{"formula": "(10-10) delta-Pd2Al3 surface", "case": "7.3 Å thick layer", "xc": "r²SCAN+rVV10", "density of states within about 0.2 eV of the Fermi level [states/eV per atom]": 0.319}
{"formula": "FrPbF3", "sg": "R3c", "case": "point defect Ga_Pb, 1 out of 6", "xc": "hybrid DFT (HSE06)", "calculated widest gap near the Fermi level [eV]": 2.742, "calculated gap between filled and empty levels [eV]": 0.976, "net spin moment of the cell [μB]": 1, "largest spin moment on one atom [μB]": 0.464}
{"formula": "(101) LaRhAsF surface", "sg": "P4/nmm", "case": "10.9 Å thick layer", "xc": "DFT (r2SCAN)", "mean distance to the nearest neighbour [Å]": 2.448, "distance between the film's outermost nuclei [Å]": 10.16, "shortest distance between two atoms [Å]": 2.388}
{"formula": "(110) ordered LaAs0.5Sb0.5 surface", "sg": "P4/mmm", "case": "9.4 Å thick layer", "xc": "hybrid DFT (HSE06)", "calculated band gap [eV]": 0.00}
{"formula": "Ba2TaS2Se2", "sg": "I4/mmm", "case": "(100) surface, 4.8 Å film", "xc": "HSEsol", "work function [eV]": 2.77}
{"formula": "MoP", "sg": "Pnma", "expt.": "MoP (WC-type hexagonal, P-6m2): bulk modulus 213 GPa (powder, 300 K, high-pressure synchrotron XRD)", "xc": "hybrid DFT (HSE06)", "bulk modulus [GPa]": 228}
{"formula": "Ga8PAs6Sb", "sg": "Cm", "xc": "DFT (PBEsol)", "shear modulus (Hill average) [GPa]": 41.60, "Young's modulus (Hill average) [GPa]": 103.5, "Poisson's ratio (Hill average)": 0.244, "Vickers hardness (empirical estimate) [GPa]": 6.282}
{"formula": "Y3Sc3In2N8", "sg": "R-3m", "case": "C substituting for N (site 3 of 4), 1 in 24", "xc": "DFT (PBEsol)", "remark": "doubtful", "net spin moment of the cell [μB]": 0.280, "largest spin moment on one atom [μB]": 0.099}
{"formula": "GaB2N3", "sg": "Amm2", "xc": "r²SCAN+rVV10", "mean distance from Ga to its 3 nearest neighbours [Å]": 1.826}
{"formula": "MgS2", "sg": "Pa-3", "case": "(001) surface, 9.1 Å film", "xc": "LAK", "ionization potential [eV]": 5.92}
{"formula": "HgAlGa3Sb4Te", "sg": "Pm", "xc": "hybrid DFT (HSE06)", "energy of mixing from HgGa4Sb4Te and HgAl4Sb4Te in the R3m structure [meV/atom]": -0.793}
{"formula": "TlNiGaF6", "sg": "P312", "case": "point defect V_F^0, 27-atom simulation cell, with respect to the elemental phases", "xc": "BEEF-vdW", "remark": "doubtful: it includes the strain energy of another functional's geometry", "formation energy [eV]": 4.42}
{"formula": "EuF3", "sg": "Pnma", "xc": "hybrid DFT (HSE06)", "remark": "doubtful", "calculated widest gap near the Fermi level [eV]": 4.998}
{"formula": "(11-20) CaBi2O6 surface", "sg": "P-31m", "case": "8.3 Å thick layer", "xc": "hybrid DFT (HSE06)", "ionization potential [eV]": 8.27}
{"formula": "V3Ru", "sg": "Cmcm", "case": "point defect Ta_V (site 1 of 2), Ta doping level: 4.17%", "xc": "r²SCAN+SOC", "density of states within about 0.4 eV of the Fermi level [states/eV per atom]": 0.658}
{"formula": "Si5C", "sg": "P2/m", "case": "neutral Si vacancy (site 3 of 5), 24-atom cell", "xc": "hybrid DFT (HSE06)", "density of states within about 0.4 eV of the Fermi level [states/eV per atom]": 0.129}
{"formula": "VRhSb", "sg": "F-43m", "case": "point defect v_V^0, 24-atom simulation cell, with respect to the elemental phases", "xc": "DFT (r2SCAN)", "remark": "doubtful", "formation energy [eV]": 0.38}
{"formula": "YNiGe", "sg": "Pnma", "case": "point defect Ni_Ge^0, 24-atom simulation cell, with respect to the elemental phases", "xc": "hybrid DFT (HSE06)", "remark": "doubtful: it includes the strain energy of another functional's geometry", "formation energy [eV]": 2.05}
{"formula": "ZrAuCu", "case": "film, in (100) orientation,, ca. 8 Å thick, outermost gold exchanged for platinum", "xc": "DFT (r2SCAN)", "remark": "doubtful", "net magnetic moment [μB per atom]": 0.17}
{"formula": "β-Y2Si2O7", "sg": "C2/m", "case": "point defect Ge_O (site 3 of 3), Ge doping level: 7.14%", "xc": "M06-2X", "calculated widest gap near the Fermi level [eV]": 4.575, "calculated gap between filled and empty levels [eV]": 4.575}
{"formula": "CdSn7O8", "sg": "P4mm", "case": "Li substituting for Sn (site 1 of 7), 1 in 14", "xc": "PET-OMat-S (machine-learned potential)", "remark": "doubtful: it includes the strain energy of another functional's geometry", "substitution energy [eV]": -0.79}
{"formula": "SbVO4", "sg": "P21/c", "xc": "DFT (PBEsol)", "remark": "not the ground state", "lowest optical phonon at the zone centre (negative if imaginary) [cm⁻¹]": 128.2}
{"formula": "Hf2Nb2CN3", "sg": "P2/m", "xc": "HISS", "density of states within about 0.2 eV of the Fermi level [states/eV per atom]": 0.316}
{"formula": "KAuCl2", "sg": "C2/m", "xc": "hybrid DFT (HSE06)", "calculated band gap [eV]": 4.94}
{"formula": "scheelite-type SrMoO4", "case": "point defect Y_Mo, Y doping level: 12.5%", "xc": "HISS", "remark": "doubtful", "calculated widest gap near the Fermi level [eV]": 2.541}
{"formula": "LiBeSb", "sg": "P4/nmm", "xc": "DD-RSH-CAM", "calculated band gap [eV]": 1.06}
{"formula": "(010) UTi2O6 surface", "sg": "C2/m", "case": "7.5 Å thick layer", "xc": "DFT (PBEsol)", "mean distance to the nearest neighbour [Å]": 1.889, "distance between the film's outermost nuclei [Å]": 5.869, "shortest distance between two atoms [Å]": 1.783}
{"formula": "Ru2CoAl3", "sg": "P4/mmm", "case": "point defect V_Al^0 (8-fold site), 24-atom simulation cell, with respect to the elemental phases", "xc": "MACE-MPA-0 (machine-learned potential)", "formation energy [eV]": 3.82}
{"formula": "L12 TiIr3", "sg": "Pm-3m", "case": "point defect In_Ir, 1 out of 24", "xc": "DFT (r2SCAN)", "lattice constant a [Å]": 3.867, "mean distance from the doped site to its 12 nearest neighbours [Å]": 2.798, "change in volume per atom [%]": 1.206}
{"formula": "(100) SrIrPdGa2 surface", "sg": "P4/nmm", "case": "8.7 Å thick layer", "xc": "DFT (r2SCAN)", "mean distance to the nearest neighbour [Å]": 2.603, "distance between the film's outermost nuclei [Å]": 6.804, "shortest distance between two atoms [Å]": 2.436}
{"formula": "CaHfNi2", "sg": "P4/mmm", "xc": "DFT (r2SCAN)", "density of states within about 0.2 eV of the Fermi level [states/eV per atom]": 0.588, "mean Fermi velocity [10⁵ m/s]": 4.580}
{"formula": "Zr10Ga6C", "sg": "P-31m", "xc": "BEEF-vdW", "density of states within about 0.4 eV of the Fermi level [states/eV per atom]": 0.863}